Computed values

* hexagonal close-packed Pd: PBEsol density of states within about 0.2 eV of the Fermi energy 2.301 states/eV per atom, ⟨v_F⟩ 2.549 10⁵ m/s, VRH shear modulus G 44.75 GPa, Hill-averaged Young's modulus 125.0 GPa, C11 279.8 GPa, C12 190.0 GPa [lab value: Pd (fcc, Fm-3m): shear modulus 43.5 GPa, Young's modulus 117 GPa]
* YNb3C3 (P-6m2): WC density of states within about 0.2 eV of the Fermi energy 0.758 states/eV per atom
* NbWS3Se (P3m1): LDA density of states within about 0.2 eV of the Fermi energy 0.458 states/eV per atom
* L10 NiPd: PBEsol density of states within about 0.2 eV of the Fermi energy 1.638 states/eV per atom, ⟨v_F⟩ 2.827 10⁵ m/s, spin polarisation of the electronic states near the Fermi level -73.29 %, maximum atom-resolved spin moment 0.779 Bohr magnetons
* Hf3C2 (P63/mmc), at 8 GPa: r²SCAN density of states within about 0.2 eV of the Fermi energy 0.208 states/eV per atom
* Co4GeSi (P-6m2, hexagonal): PBEsol density of states within about 0.2 eV of the Fermi energy 0.979 states/eV per atom
* Na2KVF6 (Fm-3m): PBEsol density of states within about 0.2 eV of the Fermi energy 0.748 states/eV per atom, spin polarisation of the electronic states near the Fermi level 100 %, maximum atom-resolved spin moment 1.801 Bohr magnetons
* rock-salt YS (Fm-3m, cubic): PW91 density of states within about 0.2 eV of the Fermi energy 0.467 states/eV per atom, ⟨v_F⟩ 8.560 10⁵ m/s, VRH shear modulus G 43.08 GPa, Hill-averaged Young's modulus 112.2 GPa, C11 227.8 GPa, C12 28.39 GPa [lab value: shear modulus 48.88 GPa (single crystal, isotropic average of ultrasonic single-crystal elastic constants), Young's modulus 125.5 GPa (single crystal, isotropic average of ultrasonic single-crystal elastic constants), C11 250 GPa, C12 20 GPa]
* B2 TiAl: PBE density of states within about 0.2 eV of the Fermi energy 1.194 states/eV per atom, ⟨v_F⟩ 2.702 10⁵ m/s, relative energy E_rel vs. the CuPt-type polymorph -75.96 meV atom⁻¹
* L10 NiFe (P4/mmm), at 6 GPa: WC density of states within about 0.2 eV of the Fermi energy 0.644 states/eV per atom, ⟨v_F⟩ 4.489 10⁵ m/s, spin polarisation of the electronic states near the Fermi level -16.62 %, maximum atom-resolved spin moment 2.452 Bohr magnetons [lab value: Fe0.5Ni0.5 (alloy, Fm-3m) at ambient pressure: ordered moment 2.54 μB (single crystal, for Fe, 300 K, disordered, neutron scattering)]
* alpha-Zr (P63/mmc, hexagonal): revPBE density of states within about 0.2 eV of the Fermi energy 1.017 states/eV per atom, ⟨v_F⟩ 2.895 10⁵ m/s
* copper oxide CuO (P42/mmc, tetragonal), (001)-plane biaxial strain: +2.4%, cell clamped out of plane: PBE density of states within about 0.2 eV of the Fermi energy 0.548 states/eV per atom, ⟨v_F⟩ 3.020 10⁵ m/s